DFT results

When K3BAs2 (space group C2/c) is calculated with PBE, the calculated minimum direct energy gap is 1.69 eV.

We ran r2SCAN+U on triclinic K2V4O9 (space group P-1, triclinic) and found that its calculated minimum direct energy gap is 2.23 eV.

When triclinic SrWN3 (space group P1, triclinic) is calculated with HSE06, the calculated minimum direct energy gap is 2.22 eV.

We ran r2SCAN on monoclinic FeGaO(PO4) (space group C2/m, monoclinic) and found that its calculated minimum direct energy gap is 1.23 eV.

When orthorhombic CsLaCdTe3 (space group Cmcm, orthorhombic) is calculated with HSE06, the calculated minimum direct energy gap is 2.45 eV.

We ran r2SCAN on LiIO4 (space group Pnc2) and found that its calculated minimum direct energy gap is 1.68 eV.

When orthorhombic Sr3LaCo2O8 (space group Amm2, orthorhombic) is calculated with r2SCAN+U, the calculated minimum direct energy gap is 1.02 eV.

We ran r2SCANh on orthorhombic Ca3B2N4 (space group Immm, orthorhombic) and found that its calculated minimum direct energy gap is 2.61 eV, its volumetric mass density is 2.69 g cm⁻³ and its decomposition energy ΔEd (compound minus competing phases) is 98 meV atom⁻¹. In the lab, Ca3B2N4 (β, cubic, Im-3m) shows a density of 2.511 g/cm³ (calculated from X-ray cell).

When Tl2PdF6 (space group P-3m1) is calculated with HSE06, the calculated minimum direct energy gap is 3.13 eV.

We ran HSE06 on rhombohedral CaSnSe2 (space group R-3m, rhombohedral) and found that its calculated minimum direct energy gap is 1.45 eV, its volumetric mass density is 4.84 g cm⁻³ and its decomposition energy ΔEd (compound minus competing phases) is 68 meV atom⁻¹.

When RbTl4Br5 (space group Cmcm) is calculated with HSE06, the calculated minimum direct energy gap is 3.27 eV and the calculated band gap with SOC is 2.77 eV.

We ran HSEsol on BaCu2SnSe4 (space group Ama2) and found that its calculated minimum direct energy gap is 1.62 eV, its volumetric mass density is 5.63 g cm⁻³ and its decomposition energy ΔEd (compound minus competing phases) is -25 meV atom⁻¹. As measured, BaCu2SnSe4 (Ama2) has a band gap of 1.72 eV (orthorhombic) and a density of 5.555 g/cm³ (orthorhombic, calculated from X-ray cell).

We ran HSEsol on CsTlSnBr6 (space group F-43m) and found that its calculated minimum direct energy gap is 2.33 eV, its calculated band gap with SOC is 2.22 eV, its volumetric mass density is 5.21 g cm⁻³ and its decomposition energy ΔEd (compound minus competing phases) is 10 meV atom⁻¹.

We ran HSE06 on Tb2S3 (space group R-3c) (remark: 4f levels left out) and found that its calculated minimum direct energy gap is 3.58 eV.

We ran r2SCAN+U+rVV10 on RbFeCl4 (space group P21) and found that its calculated minimum direct energy gap is 2.80 eV.

When monoclinic Ba2B3O4F5 (space group P2_1, monoclinic) is calculated with r2SCAN, the calculated minimum direct energy gap is 7.79 eV.

We ran HSE06 on MgAl2SnAs4 (space group I-4) and found that its calculated minimum direct energy gap is 1.51 eV.

When CuInSnS4 (space group Imma) is calculated with HSE06, the calculated minimum direct energy gap is 1.49 eV. Experimentally, CuInSnS4 (I-4) has a band gap of 1.4 eV (nanostructure, UV-vis absorption).

We ran HSE06 on tetragonal Fr2MgSnTe4 (space group I-42m, tetragonal) and found that its calculated minimum direct energy gap is 2.22 eV.

We ran HSE06 on tetragonal thorium oxysulfide (ThOS) (space group P4/nmm, tetragonal) and found that its calculated minimum direct energy gap is 2.00 eV, its volumetric mass density is 8.80 g cm⁻³ and its decomposition energy ΔEd (compound minus competing phases) is -107 meV atom⁻¹. Experimentally, ThOS (P4/nmm) has a band gap of 2.22 eV (single crystal, single-crystal optical absorption) and a density of 8.78 g/cm³ (PbFCl type, X-ray density).

We ran HSE06 on orthorhombic Ca3CrN3 (space group Cmcm, orthorhombic) and found that its calculated minimum direct energy gap is 1.71 eV.

When monoclinic La2Ti2Ge2O11 (space group C2/m, monoclinic) is calculated with r2SCAN, the calculated minimum direct energy gap is 3.22 eV.

We ran r2SCAN+rVV10 on Mn(OH)2 (space group P212121) and found that its calculated minimum direct energy gap is 2.23 eV.

We ran HSE06 on monoclinic NaMnF4 (space group C2/c, monoclinic) and found that its calculated minimum direct energy gap is 4.74 eV and its volumetric mass density is 3.12 g cm⁻³.